* Hf2TaSe3Te3 in No. 156, neutral Te_i center, 36-atom cell, μ_i = μ_i(pure element): TM (remark: doubtful: it includes the strain energy of another functional's geometry) ΔE_f 1.31 eV
* Ta2Ni3Ge (tantalum nickel germanide) in No. 194, (10-10) surface, t_film = 4.2 Å: HSE06 work function 4.10 eV
* VCo2NiSi5 in Imm2, (100) surface, 3.7 Å film: r2SCAN surface energy 1.90 J/m2
* RbNbCl6 (rubidium niobium chloride) in No. 166, (11-20) surface, t_film = 9.6 Å: PBEsol calculated minimum vertical band gap 2.187 eV
* intermetallic ScFe12 in No. 71: OFR2 N(E) within ~0.4 eV of E_F 0.857 states/eV per atom, spin polarization around the Fermi energy -17.46 %, max. atomic spin moment m_s 2.666 μB
* (1 1 0)-oriented intermetallic ScPtAgIn surface in No. 216, t_film = 11.6 Å: r2SCAN (remark: doubtful) N(E) within ~0.2 eV of E_F 0.491 states/eV per atom
* Sr2CoZnO2Se2 in No. 8, neutral O_i center, 32-atom cell, μ_i = μ_i(pure element): HSE06 (remark: doubtful: it includes the strain energy of another functional's geometry) ΔE_f -0.19 eV
* Cs2CaZn2Se4 in C2/m: PET-OMAD-S+D3(BJ) (machine-learned potential) Debye temperature from elastic constants 207.1 K
* Cd6SSe2Te3 in No. 8, neutral Vac_Se center (site 2 of 2), cell size N_atoms = 36: MGGAC calculated largest gap near E_F 1.666 eV, calculated energy separation between the highest filled and lowest empty states 1.666 eV
* KBa2BiO5 (potassium barium bismuth oxide) in No. 71, (0 1 0) surface, t_film = 12.9 Å: r2SCAN surface energy 0.73 J/m2
* antiperovskite Sr3GeO in No. 62, Sb_Ge center, 25% Sb doping: BLYP calculated energy separation between the highest filled and lowest empty states 0.000 eV
* (0 0 1)-oriented orthorhombic YbCoO3 surface, t_film = 10.0 Å: TASK (remark: 4f levels left out) EA 4.19 eV
* (10-10)-oriented intermetallic V2FePt6 surface in No. 189, t_film = 19.1 Å: r2SCAN (remark: not the ground state) work function 5.02 eV
* ScInGaN3 in C2/m, neutral N vacancy (next to 3 Ga, 1 In and 2 Sc), 24-atom cell: LAK calculated largest gap near E_F 0.554 eV, calculated energy separation between the highest filled and lowest empty states 0.000 eV
* TaPtNiCu in I-4m2: SevenNet-0 (machine-learned potential) stiffness matrix element C44 43.94 GPa, VRH Poisson's ratio 0.416, aggregate compressional wave velocity V_P 3.977 km/s, transverse elastic wave velocity in the polycrystal 1.504 km/s, Debye temperature from elastic constants 211.0 K
* GdCo9Si2 in I41/amd, Pd substituting for Co (12-fold site), 1 in 18: PET-OMat-S (machine-learned potential) substitutional energy -0.35 eV
* (0 1 0)-oriented ordered ZnSe0.5Te0.5 surface in No. 8, t_film = 10.4 Å: LDA ionization energy 5.49 eV
* Ga4P3Bi in No. 215: HSE06 E_form -0.29 eV atom⁻¹
* pyrite-type palladium diselenide: MACE-MPA-0 (machine-learned potential) atomic volume 20.4 A^3/atom [experiment: PdSe2 (Pbca): volume = 21.20 Å³/atom (diffraction)]
* Sc2CoAl4Ge2 (scandium cobalt aluminum germanide) in No. 139, (1 0 0) surface, t_film = 8.0 Å: MS-B86bl (remark: doubtful: it includes the strain energy of another functional's geometry) surface energy 1.45 J/m2
* tetragonal SrHfO3 in I4/mcm, Mn substituting for Hf, 1 in 6: r2SCAN net μ_spin per cell 3 μB, max. atomic spin moment m_s 2.644 μB
* intermetallic Ca4MgAg in No. 123, neutral Mg_Ca center (4-fold site), cell size N_atoms = 24: LDA N(E) within ~0.4 eV of E_F 0.882 states/eV per atom
* intermetallic TaIr2Ga in No. 123, neutral H_i center, cell size N_atoms = 32: LDA N(E) within ~0.4 eV of E_F 0.372 states/eV per atom
* intermetallic LaZnGa3 in No. 107, neutral La_Zn center, 25-atom cell, μ_i = μ_i(pure element): r2SCAN+SOC ΔE_f 2.67 eV